Computed values

In2SbSe [P4/mmm] by GGA-PBEsol => room-temperature resistivity 19.7 micro-ohm cm
Sr7Bi3O2 [I4/mmm] by r²SCAN => room-temperature resistivity 95.1 micro-ohm cm
B27 TiSi by GGA-PBEsol => room-temperature resistivity 19.7 micro-ohm cm; vs experiment: resistivity = 63 μΩ cm (298 K)
Rh3Ca2Si5 [C2/c, no. 15] by r²SCAN => room-temperature resistivity 107.2 micro-ohm cm
Zn2Ca2Sr [Cmmm, no. 65] by GGA-PBEsol => room-temperature resistivity 23.9 micro-ohm cm
Hf5N4 [P-3m1, no. 164] by r²SCAN => room-temperature resistivity 36.0 micro-ohm cm
Sc2SbTe [P63/mmc, no. 194] by r²SCAN => room-temperature resistivity 34.0 micro-ohm cm
AlTi3C2 MAX phase by GGA-PBEsol => room-temperature resistivity 16.2 micro-ohm cm; vs experiment: resistivity = 40 μΩ cm (hexagonal 312 MAX phase, ceramic, 300 K, literature transport measurement)
Tc2Ge [I4/mmm, no. 139] by r²SCAN => room-temperature resistivity 18.6 micro-ohm cm
Y2RuGa4Si2 [I4/mmm] by r²SCAN => room-temperature resistivity 42.5 micro-ohm cm
Y8As3S4 [C2/m, no. 12] by r²SCAN => room-temperature resistivity 45.2 micro-ohm cm
C11b WSi2 by r²SCAN => room-temperature resistivity 11.0 micro-ohm cm; vs experiment: resistivity = 70 μΩ cm
Al3Pt4Nd2 [Cmce, no. 64] by r²SCAN => room-temperature resistivity 80.7 micro-ohm cm
Sn5Pd3Sr2 [Ibam, no. 72] by r²SCAN => room-temperature resistivity 38.8 micro-ohm cm
Sc4As3S [Cmmm, no. 65] by GGA-PBEsol => room-temperature resistivity 16.4 micro-ohm cm
AlCu3Ca2Ge4 [C222, no. 21] by r²SCAN => room-temperature resistivity 12.9 micro-ohm cm
InSc3O [Pm-3m, no. 221] by GGA-PBEsol => room-temperature resistivity 26.1 micro-ohm cm
Pd2ScCa [P4/mmm, no. 123] by GGA-PBEsol => room-temperature resistivity 8.8 micro-ohm cm
Os2Ta2Sr [I4/mmm, no. 139] by r²SCAN => room-temperature resistivity 35.4 micro-ohm cm
Sn5SbTe4 [I4/mmm] by GGA-PBEsol => room-temperature resistivity 60.0 micro-ohm cm
Zr5HfN4 [C2/m, no. 12] by r²SCAN => room-temperature resistivity 54.1 micro-ohm cm
Cu4KSe3 [P4/mmm, no. 123] by GGA-PBEsol => room-temperature resistivity 77.0 micro-ohm cm; vs experiment: resistivity = 180 μΩ cm (single crystal, 300 K, dc four-probe)
NiSm2As2 [P63/mmc, no. 194] by r²SCAN => room-temperature resistivity 58.8 micro-ohm cm
Ti3ON [R3c, no. 161] by r²SCAN => room-temperature resistivity 72.9 micro-ohm cm
ScHf5Si4 [Amm2] by r²SCAN => room-temperature resistivity 50.4 micro-ohm cm
Y5Ni2Al3 [Cmcm] by r²SCAN => room-temperature resistivity 129.4 micro-ohm cm
YIn7 [Fm-3m] by r²SCAN => room-temperature resistivity 25.5 micro-ohm cm
Er2GeSi2 [Immm, no. 71] by r²SCAN => room-temperature resistivity 24.0 micro-ohm cm
AlAuCu4 [C2/m, no. 12] by r²SCAN => room-temperature resistivity 4.8 micro-ohm cm
Cu4Sm3Ge4 [Immm, no. 71] by r²SCAN => room-temperature resistivity 24.0 micro-ohm cm
NaCl-type LaO by GGA-PBEsol => room-temperature resistivity 15.2 micro-ohm cm; vs experiment: resistivity = 270 μΩ cm (NaCl type, 300 K)
Al2Hf5C3 [R-3m, no. 166] by r²SCAN => room-temperature resistivity 19.4 micro-ohm cm